Simulation summary

AgGaNi4 (space group Cmmm); GAM; atomic volume 12.7 A^3/atom
Bi2Se2Te (space group R3m); CHGNet 0.3.0+D3(BJ) (machine-learned potential) (remark: doubtful: it relaxed to a cell whose proportions differ from the given one's by over 8%); atomic volume 29.5 A^3/atom [experiment: Bi2Se2Te (R-3m): volume 29.43 Å³/atom (diffraction)]
Al6Ga2Mn (space group P-62m), under uniaxial strain of +2% in the [0001] direction; HSE06 hybrid DFT; atomic volume 15.7 A^3/atom
Mo2V2S3Te5 (space group P3m1); rVV10; atomic volume 23.1 A^3/atom
Sc2Te3 (space group Fddd); PET-OMat-S (machine-learned potential); atomic volume 30.4 A^3/atom [experiment: volume 29.41 Å³/atom (298 K, diffraction)]
AlCrO2Zr6 (space group Amm2), under an applied pressure of 8 GPa; r2SCAN meta-GGA; atomic volume 16.1 A^3/atom
Pt4Rh5 (space group I4/mmm), under uniaxial strain of +0.75% in the [110] direction; GGA-PBEsol; atomic volume 14.2 A^3/atom
Al3FeGa3Hg2 (space group P-62m); GGA-PBEsol; atomic volume 17.1 A^3/atom
AlO4W (space group Cmmm), under uniaxial strain of -0.75% in the [010] direction; PET-OMAD-S (machine-learned potential); atomic volume 9.9 A^3/atom [experiment: unstrained AlO4W (C2/m): volume 9.78 Å³/atom (diffraction)]
O3SSi2 (space group C2), C2 configuration, 54% heteroatomic pairs; SevenNet-l3i5 (machine-learned potential); atomic volume 17.1 A^3/atom
MnO8Sn2Ta (space group Immm); MACE-MPA-0 (machine-learned potential); atomic volume 12.2 A^3/atom
AgCu2PSe4 (space group I-42m); PET-MAD-S 1.6+D3(BJ) (machine-learned potential); atomic volume 21.3 A^3/atom